Calculations on monoclinic ordered GaP0.5As0.5 (Cm, monoclinic) (+3% biaxial strain in the (010) plane) with HLE17 yield a calculated band gap of 0.68 eV. Experiment gives unstrained GaP0.5As0.5 (alloy, F-43m) a band gap of 2.0 eV (300 K).
Calculations on monoclinic Lu2Si2O7 (C2/m, monoclinic) with DD-RSH-CAM+SOC yield a calculated direct gap Eg,dir of 8.676 eV. In the lab, it shows an optical gap of 7.15 eV (10 K, exciton peak in synchrotron VUV luminescence excitation).
Calculations on tetragonal GdSb2O4Cl (P4/mmm, tetragonal) with N12 (remark: without LO-TO splitting) yield a highest Γ-point phonon frequency of 544 cm-1.
Calculations on tetragonal Sr4Sb2S (I4/mmm, tetragonal) with r2SCAN+SOC yield a calculated band gap of 1.13 eV.